Calculated properties

HSE06 run on NiCrF₆ (R3̄), biaxial ε∥ = -2%, (0001) plane finished: net magnetization = 0.00 μB per atom
HSE06+D3 run on C₅H₈Se₃ (C2/c) finished: computed E_gap = 2.67 eV
HSE06 run on beta-MgMoO4 (C2/m), +4.5% uniaxial strain along [100], other dimensions held finished: computed E_gap = 5.32 eV; vs expt.: unstrained MgMoO4 (C2/m): band gap 4.97 eV (single crystal, optical absorption edge)
PBEsol run on Fe₉PdCo₂ (P4/mmm) finished: net magnetization = 2.27 μB per atom
r2SCAN run on Ga₃In₃Se₄Te₂, two-dimensional crystal (remark: doubtful) finished: valence band maximum below the vacuum level = 5.72 eV
HSE06 run on HgCN₂ (mercury(II) cyanamide) (R3̄m) finished: computed E_gap = 1.76 eV
PBEsol run on Sn₂LiCl₅ (P1), biaxially strained by +3% in the (001) plane, cell otherwise fixed finished: mean nearest-neighbour distance = 2.544 Å, shortest center-to-vertex distance in the Cl coordination polyhedron = 2.417 Å, maximum first-shell bond length around chlorine = 3.270 Å
r2SCAN run on Al₅RhNi₂ (P2) finished: average DOS within approximately ±0.2 eV of the Fermi level = 0.316 states/eV per atom
BLYP run on Pd₂AgY₃Si₂Ge (Amm2), +2% uniaxial strain parallel to [100] finished: computed E_gap = 0.00 eV
HSE06 run on Al₂Se₃S₂ (Cm), -2% uniaxial strain parallel to [010] finished: average electron effective mass = 0.60 mₑ
PBEsol run on Cu5AgP (P4/mmm), +6.75% shear strain between [110] and [001] finished: optical reflectivity at a wavelength of 589 nm = 61.66 %, n at 589 nm = 2.100, imaginary part of the refractive index at 589 nm = 3.506, n at 193 nm = 1.204, imaginary part of the refractive index at 193 nm = 1.687
r2SCAN run on NiCo₂Ti₃Si₃ (Amm2) finished: computed E_gap = 0.00 eV
PBEsol run on CuRu₂Zr₃ (Cmmm) finished: formation enthalpy = -0.46 eV per atom
HSE06+D3 run on C₁₀H₇Cl₂NO₃S (P1̄) finished: computed direct band gap = 3.904 eV
r2SCAN run on SnMg₃Se₂Te₂ (R3m), biaxial ε∥ = -1.2%, (112̄0) plane finished: atomic volume = 24.7 A^3/atom
PBEsol run on MnFeSn (Pnma) finished: average DOS within approximately ±0.4 eV of the Fermi level = 0.782 states/eV per atom, spin polarization near the Fermi level = -36.33 %, maximum local spin moment = 2.747 Bohr magnetons
revTPSS run on ZrMoNi2Si4 (P4mm) (remark: doubtful: it includes the strain energy of another functional's geometry) finished: formation enthalpy = -0.64 eV per atom
HSE06+D3(BJ) run on C4H5BrClN3 (P-1) (remark: doubtful) finished: harmonic mean of the directional hole effective masses = 1.657 mₑ
HSE06 run on ordered Mg₀.₂Cd₀.₄Hg₀.₄Te (I4̄m2), +1% uniaxial strain parallel to [001] finished: computed E_gap = 0.98 eV
HSE06 run on NiAs-type SnPt, biaxial ε∥ = +2.25%, (112̄0) plane finished: average DOS within approximately ±0.2 eV of the Fermi level = 0.311 states/eV per atom, average Fermi velocity = 11.69 10⁵ m/s
SevenNet-l3i5 (machine-learned potential) run on Au₆PdV (C2/m) finished: bulk modulus K = 140 GPa
PBEsol run on In₅Al₃Pd₂Ce (Cm), biaxial ε∥ = -3%, (100) plane finished: average DOS within approximately ±0.4 eV of the Fermi level = 0.864 states/eV per atom, spin polarization near the Fermi level = 47.56 %, maximum local spin moment = 0.805 Bohr magnetons, elastic strain energy = 15.23 meV atom⁻¹, average in-plane normal stress (+ tensile, − compressive) = -4.155 GPa
r2SCAN run on Ba2ZrNbO6 (P4/mmm) finished: average DOS within approximately ±0.2 eV of the Fermi level = 0.263 states/eV per atom
LAK run on HfCs₂Br₅I (I4mm), biaxial ε∥ = +2%, (110) plane finished: computed E_gap = 3.29 eV
optB88-vdW run on Sc2PdSb3 (P-4m2), -1.5% biaxial strain in the (001) plane finished: average DOS within approximately ±0.2 eV of the Fermi level = 0.599 states/eV per atom
HSE06 run on Cr2B (Fddd), +3% uniaxial strain along [100] finished: atomic volume = 9.2 A^3/atom; vs expt.: unstrained Cr2B (I4/mcm): volume 9.67 Å³/atom (diffraction)
DSH run on BaSrBi4O12 (C2/m), +1.6% biaxial strain in the (001) plane finished: computed direct band gap = 3.797 eV
r2SCAN run on Zn3Cu2O5 (Immm) finished: ρ_calc = 6.660 g/cm3, mean nearest-neighbour distance = 1.943 Å, unit-cell edge length a = 2.875 Å, b-axis lattice constant = 3.735 Å, unit-cell parameter c = 18.72 Å, average first-shell bond length around the Zn site = 2.306 Å
HSE06 run on CrS2 (P-3m1) finished: net magnetization = 0.73 μB per atom
LDA run on Sn₂CdO₂Br₂ (C2/m) finished: atomic volume = 20.7 A^3/atom
rigid-ion Morse (force field) run on Sr₂BaO₃ (C2/c) finished: isotropic shear modulus μ (Hill approximation) = 36.28 GPa, aggregate Young's modulus Y (VRH) = 92.36 GPa, highest Γ-point phonon frequency of the simulation cell = 452.9 cm^-1, ΔE vs. Immm order = -0.646 meV atom⁻¹, Poisson's ratio from the Hill-averaged bulk and shear moduli = 0.273, longitudinal sound speed in the polycrystalline material = 4.610 km s⁻¹
rVV10 run on C6H18Cr2N12 (R-3), +1.6% uniaxial strain along [1-100], other dimensions held (remark: doubtful) finished: average electron effective mass = 5.06 mₑ